First-principles data

rocksalt potassium fluoride | HSE | theoretical band gap 8.27 eV; vs measured: band gap 10.7 eV (rocksalt)
scheelite-type yttrium orthovanadate | r2SCAN+rVV10 | theoretical band gap 3.07 eV; vs measured: YVO4 (I41/amd): band gap 3.5 eV
CsRbLu₂Se₄ in P1, no. 1 | HSE06@PBE | theoretical band gap 2.83 eV
InGaSSe in R3m, no. 160, (0001)-plane biaxial strain: +1.6% | LDA (VWN) | theoretical band gap 0.29 eV
α-germanium nitride | HSE06@PBE | theoretical band gap 3.72 eV
MoReSe4 in P-6m2, on the lattice of MoReS4 | rev-vdW-DF2 | theoretical band gap 0.00 eV
SrZn2Sb2 in P-3m1, +3% uniaxial strain along [11-20] | WC | theoretical band gap 0.00 eV; vs measured: unstrained SrZn2Sb2 (P-3m1): band gap 0.27 eV (polycrystal, thermal gap from the Seebeck maximum)
Si₃GeO₈ in C2, no. 5 | PBE0@PBE | theoretical band gap 7.52 eV
In₂AlSb₃ in P3m1, no. 156 | revPBE+D3(BJ) | theoretical band gap 0.28 eV
NbZrCN in P4/mmm, no. 123, at 12 GPa | LDA | theoretical band gap 0.00 eV
TiTaO₄ in P4̄m2, no. 115 | GGA-PBEsol | theoretical band gap 0.00 eV
double perovskite LiSr₂ReO₆ in Fm3̄m, no. 225 | HSE06@PBE | theoretical band gap 3.43 eV
potassium orthovanadate (K₃VO₄) in I4̄2m, no. 121 | r²SCAN | theoretical band gap 4.18 eV
CaMgNH in C2 | r²SCAN | theoretical band gap 2.70 eV
cubic strontium zirconate in Pm3̄m, no. 221 | HSE06@PBE | theoretical band gap 5.23 eV
PZT 50/50 (Pb₂ZrTiO₆) in Amm2, no. 38 | PBE0 (remark: doubtful: the step to a band edge, which was taken from another method's bands, may not hold here) | theoretical band gap 4.27 eV
In₅GaPAs₅ in P3m1, no. 156 | HSE03 | theoretical band gap 0.31 eV
In₃NAs₂ in P3m1, no. 156 | optB86b-vdW | theoretical band gap 0.00 eV
RuAl₂ in Fddd, no. 70 | HSEsol | theoretical band gap 0.58 eV; vs measured: band gap 0.3 eV (polycrystal, 95% dense, Arrhenius fit of resistivity above 500 K)
antiperovskite Ti₃AlN | LDA | theoretical band gap 0.00 eV
CrMnP₂S₆ in C2, no. 5 | HSE | theoretical band gap 0.00 eV
CaCuH₃ in Pm3̄m, no. 221 | GGA-PBE | theoretical band gap 0.00 eV
Ga₃PAsSb in Imm2, no. 44, at the lattice parameters of Al₃PAsSb | HSE | theoretical band gap 1.01 eV
MgZnO2 in P3m1, +2% biaxial strain in the (0001) plane | GW (G₀W₀@PBE) | theoretical band gap 3.34 eV; vs measured: Mg0.5Zn0.5O (alloy): band gap 4.5 eV (film)
KLaSn₂O₆ in Amm2, no. 38 | HSE06@PBE | theoretical band gap 2.72 eV
CsGeCl3 in R3m | GW (G₀W₀@PBE) | theoretical band gap 2.51 eV
Zn₂AsI in R3m, no. 160 | HSE | theoretical band gap 1.18 eV
PbVN₂ in R3̄m, no. 166, at 8 GPa | GGA-PBEsol | theoretical band gap 0.00 eV
BaSnO₂ in P4/nmm, no. 129, at the lattice parameters of PbSnO₂ | HSE06@PBE | theoretical band gap 1.60 eV
InGa₃O₆ in Cm, no. 8, (010)-plane biaxial strain: +1% | HSE06@PBE | theoretical band gap 3.18 eV; vs measured: (In0.25Ga0.75)2O3 (alloy): band gap 4.55 eV (PLD film)
Al3P2As in C2221 | GGA-PBEsol | theoretical band gap 1.37 eV
cubic niobium-tin, at 6 GPa | GGA-PBE | theoretical band gap 0.00 eV; vs measured: Nb3Sn (A15, Pm-3n) at ambient pressure: band gap 0 eV (a metal, no gap)